Simulation summary

When TaMo in Pm-3m is calculated with EAM (force field) (remark: without LO-TO splitting), the highest zone-center phonon is 174 cm⁻¹.
When hawleyite (CdS) is calculated with AM05 (remark: without LO-TO splitting), the highest zone-center phonon is 234 cm⁻¹. When CdS (F-43m) is measured, the highest zone-centre phonon is 246 cm⁻¹ (film, 4.1 nm, 100 K, in situ resonant Raman).
When α-quartz SiO2 in P3221 (-1% biaxial strain in the (0001) plane) is calculated with DFT (PBEsol) (remark: without LO-TO splitting), the highest zone-center phonon is 1138 cm⁻¹. Experimentally, unstrained SiO2 (P3221) has a highest zone-centre phonon of 1157 cm⁻¹ (1.5 K, infrared reflectivity fit).
When Fe4Ni in Fmmm is calculated with MACE-MPA-0 (machine-learned potential) (remark: without LO-TO splitting), the highest zone-center phonon is 265 cm⁻¹.